Within GGA-PBEsol, ceria (ceric oxide) in Fm-3m (-4.5% isotropic strain within the (110) plane) is found to have a strain energy per atom of 53.65 meV per atom and a mean biaxial stress (tension positive) of -15.14 GPa.

MgRh<sub>2</sub>PdB in P4/mmm was studied in r²SCAN, where its c-axis resistivity–mean free path product equals 12.59 10⁻¹⁶ Ω m².

Within HSE, RuIrGeSi in Cmmm is found to have a formation energy of -0.4 eV/atom.

chalcopyrite CuGaSe2 in I-42d (+1.6% uniaxial strain along [100]) was studied in DFT-LDA, where its volume equals 21 Å³/atom. When unstrained CuGaSe2 (I-42d) is measured, the volume is 21.76 Å³/atom (293 K, diffraction).

Within DFT-LDA, Zr<sub>2</sub>Ru<sub>3</sub>Si in R-3m (remark: doubtful: it includes the strain energy of another functional's geometry) is found to have a formation energy of -0.6 eV/atom.

Within GGA-PBEsol, Zr<sub>2</sub>TiNb<sub>6</sub> in Fmmm (under an applied pressure of 6 GPa) is found to have a DOS near E<sub>F</sub> (about ±0.2 eV) of 1.564 states/eV per atom.

β-moly disilicide was studied in PBEsol0, where its computed E<sub>g</sub> (direct) equals 1.801 eV.

Within DFT-LDA, MnRhPtAl in F-43m is found to have a DOS near E<sub>F</sub> (about ±0.2 eV) of 0.522 states/eV per atom, an average Fermi velocity of 4.199 10⁵ m/s, a spin polarization around the Fermi energy of -23.40 % and a maximum local spin moment of 3.670 Bohr magnetons.

Within rVV10, MoGaOBr4 in C2 (on the lattice of MoGaOCl4) is found to have a net magnetic moment μ of 0.1 μB/atom.

Pd2AuIn2 in P3m1 was studied in PET-OMat-S (machine-learned potential), where its elastic modulus C<sub>44</sub> equals 14.85 GPa, its Poisson's ratio (Voigt–Reuss–Hill average) equals 0.392, its polycrystalline P-wave velocity equals 3.392 km s⁻¹, its transverse wave speed c<sub>T</sub> in a polycrystalline solid equals 1.429 km s⁻¹ and its elastic Debye temperature θ<sub>D</sub> equals 177.2 K.

Within PBEsol+DMFT, Heusler MnRu<sub>2</sub>Sb is found to have a computed electronic band gap of 0.0 eV.

Within optB86b-vdW, YNbO4 in P2/c is found to have a computed electronic band gap of 3.4 eV. In experiments on YNbO4 (C2/c), the band gap is 4.1 eV (powder, absorption edge and luminescence excitation).

Within optB86b-vdW, Ta<sub>2</sub>Nb<sub>2</sub>S<sub>7</sub>Se in P3m1 (remark: doubtful: it includes the strain energy of another functional's geometry) is found to have a formation energy of -1.1 eV/atom.

Within TPSS, Ba<sub>2</sub>NiSbO<sub>6</sub> in Fm-3m is found to have a computed electronic band gap of 0.0 eV.

Zr2AgCu in P4mm (on the lattice of Ti2AgCu) was studied in r²SCAN, where its ρλ figure of merit for basal-plane transport equals 9.826 10⁻¹⁶ Ω m² and its c-axis resistivity–mean free path product equals 11.88 10⁻¹⁶ Ω m².

Within MS-B86bl, PtAl6Si2 in P-62m is found to have a formation energy of -0.3 eV/atom.

Within SevenNet-l3i5 (machine-learned potential), K<sub>5</sub>H<sub>4</sub>F in R-3m is found to have a volume of 22 Å³/atom.

Sn7Ge3PbSi in P3m1 (at 1.5 GPa) was studied in r²SCAN (remark: without LO-TO splitting), where its top zone-centre optical mode equals 319 cm^-1.

Within r2SCAN+rVV10, Sc<sub>3</sub>Ru<sub>2</sub>Cu in Cmmm is found to have a volume of 16 Å³/atom.

Within PET-OMat-S+D3(BJ) (machine-learned potential), AgCuAl2Se4 in I-42m is found to have a volume of 23 Å³/atom.

Within HSE, Sc4PAs3 in Cmmm (+3% uniaxial strain along [010], other dimensions held) is found to have a DOS near E<sub>F</sub> (about ±0.2 eV) of 0.077 states/eV per atom, a strain energy per atom of 10.42 meV per atom and a σ (uniaxial, tension positive) of 5.257 GPa.

Within PET-MAD-S 1.6 (machine-learned potential), Cs<sub>2</sub>RbAsF<sub>6</sub> in Fm-3m (-0.8% uniaxial strain parallel to [110]) (remark: without LO-TO splitting) is found to have a top zone-centre optical mode of 460 cm^-1.

Within HISS, In<sub>3</sub>GaAsSb<sub>3</sub> in R3m is found to have a computed electronic band gap of 0.3 eV.

Within PET-OMAD-S (machine-learned potential), HfV3P2 in I4mm (-0.75% biaxial strain in the (110) plane) is found to have a strain energy per atom of 2.148 meV per atom and a mean biaxial stress (tension positive) of -3.389 GPa.